formula	space group	system	theory	remark	result	lab value
monoclinic SrCaI4	No. 10	(100) in-plane biaxial strain of -1%	rev-vdW-DF2	-	energy relative to the unstrained structure 0.827 meV/atom; avg. in-plane stress (+ = tension) -0.312 GPa	-
wolframite-type ScTaO4	P2/c	-	HSE06 hybrid DFT	-	calculated E_gap 5.83 eV	-
orthorhombic ScNbB2	No. 38	-	GGA-PBEsol	-	formation enthalpy -0.65 eV per atom	-
In2AlGaSe4	P1	-	GGA-PBEsol	doubtful	orientationally averaged electronic relative permittivity ε_r,∞ 11.97; zero-frequency electronic refractive index (directional average) 3.460	-
tetragonal AgAlTe2	No. 115	-	rVV10	-	lowest optical phonon frequency at Γ (imaginary shown as negative) 35.07 cm-1	-
monoclinic SnGeSe4	No. 12	-	PET-OMAD-S+D3(BJ) (machine-learned potential)	doubtful: it relaxed to a cell whose proportions differ from the given one's by over 8%	bulk modulus B 49 GPa	-
monoclinic RbCsZn2AsP	No. 12	-	PET-MAD-S 1.6 (machine-learned potential)	-	isotropic shear modulus μ (Hill approximation) 25.65 GPa; aggregate Young's modulus Y (VRH) 62.20 GPa; maximum phonon frequency at Γ (simulation cell) 315.1 cm-1; ΔH_mix relative to RbCsZn2P2 (P-3m1) and RbCsZn2As2 (P-3m1) 2.824 meV/atom; Poisson's ratio (Hill) 0.212; v_L (polycrystal) 3.967 km/s	-
orthorhombic CoO	No. 36	-	HSE06 hybrid DFT	doubtful: it relaxed to a cell whose proportions differ from the given one's by over 8%	cell volume per atom 11.9 Å3/atom	CoO (Fm-3m): volume = 9.65 Å³/atom (diffraction)
orthorhombic ZrCoZn	No. 63	uniaxially strained by +1.6% along [001], zero transverse strain	GGA-PBEsol	-	lowest optical phonon frequency at Γ (imaginary shown as negative) 130.3 cm-1	-
InGa4Bi5	I-4m2	-	GGA-PBEsol	-	formation enthalpy 0.06 eV per atom	-
hexagonal HfNi6Al	No. 187	-	HSE06 hybrid DFT	-	average DOS within approximately ±0.2 eV of the Fermi level 0.225 states/eV per atom	-
tetragonal WGeSi	No. 123	-	GGA-PBEsol	-	lowest optical phonon frequency at Γ (imaginary shown as negative) 125.3 cm-1; ρ_ab (phonon-limited, 300 K) 27.31 μΩ·cm; c-axis resistivity due to electron-phonon scattering at room temperature 15.48 μΩ·cm; λ 0.151; electron mean free path at room temperature 18.99 nm	-
cubic MgPt6Zn	No. 225	-	PET-OMAD-S (machine-learned potential)	-	lowest optical phonon frequency at Γ (imaginary shown as negative) 67.46 cm-1	-
hexagonal ZrCu2Sn	No. 194	-	MS0	-	average DOS within approximately ±0.2 eV of the Fermi level 0.222 states/eV per atom	-
La3GaC	Pm-3m	-	r2SCAN meta-GGA	-	formation enthalpy -0.40 eV per atom	-
rhombohedral Cu3Te2	No. 155	same cell size and shape as Pd3Te2	MS-B86bl	-	average DOS within approximately ±0.2 eV of the Fermi level 0.771 states/eV per atom	-